Computed values

Sr3Ga2O6 (space group I4/mmm)
functional: DFT-PBEsol
ε(0): 17.4

Pb4CdTe3Se2 (space group C2/m)
functional: DFT (r2SCAN)
theoretical density: 7.804 g/cm³
mean NN distance: 3.001 angstrom
a: 14.00 angstrom
lattice constant b: 6.343 angstrom
c-axis lattice parameter: 9.888 angstrom
β (conventional cell): 134.1 deg

Pb4SnSe2Te3 (space group R3m), -3% biaxial strain parallel to (0001)
functional: DFT-PBEsol
remark: without LO-TO splitting
ω_max(Γ): 147 cm-1

TiMo3CN3 (space group Pm-3m)
functional: SevenNet-l3i5 (machine-learned potential)
B0: 254 GPa

TiTaNbIr (space group F-43m)
functional: MS1
volume per atom: 16.0 Å3/atom

Al3P2As (space group Imm2)
functional: HSE12s
calculated min. direct gap: 2.251 eV

Ca2La4Hf2ON (space group I4/mmm)
functional: hybrid DFT (HSE06)
volume per atom: 25.7 Å3/atom

RuCoNiAl3 (space group P4mm), under biaxial strain of +2% in the (110) plane, other dimensions fixed
functional: DFT (r2SCAN)
remark: without LO-TO splitting
ω_max(Γ): 377 cm-1

RbAsH2 (space group Imm2)
functional: DFT (r2SCAN)
frequency of the lowest Γ-point optical mode (negative values denote imaginary frequencies): 67.34 cm-1

Ag2CdGeSe2Te2 (space group Fmm2)
functional: PET-MAD-S 1.6 (machine-learned potential)
modulus of rigidity (Hill average): 13.68 GPa
VRH-averaged elastic modulus E: 37.34 GPa
νH: 0.365
longitudinal sound speed in the polycrystalline material: 3.340 km s⁻¹
transverse acoustic velocity vT in polycrystalline form: 1.540 km s⁻¹
θD from elastic constants: 167.6 K

beta-copper(I) aluminate
functional: DFT (r2SCAN)
remark: doubtful
harmonic mean of the directional hole effective masses: 5.984 m_0
measured: CuAlO2 (delafossite 3R, R-3m): hole mass = 0.9 m_e (single crystal, in the basal plane, 300 K, ARPES)

NaRhTe2 (space group P-3m1)
functional: DFT (r2SCAN)
harmonic mean of the directional hole effective masses: 0.597 m_0